## ZrGeSiO₆ in P2
r²SCAN results
calculated E_g (direct): 5.264 eV

## GeSi₅N₈ in R3̄m
PBE0@PBE results
calculated E_g (direct): 4.455 eV

## Sn₂Pd₃Ag₃ in Pm
AM05 results
remark: doubtful: it includes the strain energy of another functional's geometry
E_f: -0.30 eV atom⁻¹

## Al₂CuAg₂ in Immm, -0.5% biaxial strain in the (001) plane
GGA-PBE results
first-shell Al bond distance (max.): 2.966 angstrom
ε_⊥ (normal to the (001) plane): 0.354 %

## NiFe in R3̄m
GGA-PBE results
net spin moment: 1.58 μ_B/atom
experiment: Fe0.5Ni0.5 (alloy, Fm-3m): saturation moment per atom 1.56 μB (single crystal, 300 K, disordered, volume magnetization)

## NaCl-type GaN
GGA-PBE results
orientationally averaged electronic relative permittivity ε_r,∞: 8.498
experiment: GaN (P63mc): electronic permittivity 5.3

## MnSiSb₂ in P3m1
DFT-LDA results
unit cell dimension a: 3.951 angstrom
unit cell dimension c: 7.493 angstrom
density ρ: 5.354 g/cm^3
⟨d_NN⟩: 2.557 angstrom
shortest Mn–neighbor distance in the first coordination shell: 2.542 angstrom
first-shell Mn bond distance (max.): 2.554 angstrom

## HfSSe, nanosheet, +1.6% biaxial strain in its plane
PW91 results
lowest zone-center optical phonon frequency (negative if imaginary): 100.1 cm-1

## RbTaF3 in Pm-3m
PBE+rVV10L results
remark: doubtful: a missing or small moment may come from starting with too little spin, or none
N(E) within ~0.4 eV of E_F: 0.973 states/eV per atom

## ZnMgO₂ in P4/mmm, -3% biaxial strain in the (001) plane
LDA+U results
strain energy: 20.66 meV/atom
direction-averaged in-plane stress σ_ip (positive for tension): -12.35 GPa

## SiC in P6₃/mmc
r²SCAN+rVV10 results
volume per atom: 14.8 Å³ per atom
experiment: SiC (24-layer polytype, R3m): volume 10.37 Å³/atom (diffraction)

## Zn₅HgS₄Se₂ in Cm, +1.5% biaxial strain in the (001) plane
Stillinger-Weber (force field) results
strain energy: 3.915 meV/atom
direction-averaged in-plane stress σ_ip (positive for tension): 1.920 GPa

## LuCsS₂O₈ in C2/m, +1.5% biaxial strain in the (100) plane, other dimensions held
GGA-PBE results
strain energy: 0.951 meV/atom
direction-averaged in-plane stress σ_ip (positive for tension): 0.901 GPa

## cubic RbGeBr₃
WC results
calculated energy band gap: 0.25 eV
experiment: RbGeBr3 (perovskite): band gap 2.74 eV

## AgC12, sheet
GGA-PBEsol results
⟨d_NN⟩: 1.561 angstrom
thickness d from the bottommost to the topmost atom: 5.908 angstrom
unit cell dimension a: 4.255 angstrom
mean Ag-site bond distance (CN = 12): 3.277 angstrom

## InScN₂ in C2/m
GGA-PBEsol results
electron effective mass m*: 0.23 m₀

## Sc₃SbSe₃Te₃ in Cm
GGA-PBEsol results
remark: doubtful
electron effective mass m*: 0.83 m₀

## paraelectric NbLiO₃, at 4 GPa
HSE06@PBE results
calculated energy band gap: 4.61 eV
experiment: NbLiO3 (R3c) at ambient pressure: band gap 4.0 eV (approximate value)

## GeSi2O6 in C2, +2% uniaxial strain along [001]
GGA-PBEsol results
electron effective mass m*: 0.53 m₀

## CuAu-ordered InGaSb₂, at 4 GPa
GGA-PBE results
calculated energy band gap: 0.00 eV
experiment: Ga0.5In0.5Sb (alloy, F-43m) at ambient pressure: band gap 0.34 eV

## Pb2CdI6 in P3m1
HSE06@PBE results
calculated E_g (direct): 2.777 eV

## Ga₂TeSe, nanosheet
GGA-PBEsol results
calculated energy band gap: 1.17 eV

## NaCu7O4 in P2/m
MACE-MPA-0+D3(BJ) (machine-learned potential) results
E_f: -0.53 eV atom⁻¹

## InGaN2 in P-4m2
PET-OMat-S (machine-learned potential) results
remark: without LO-TO splitting
highest Γ-point phonon frequency: 589 cm-1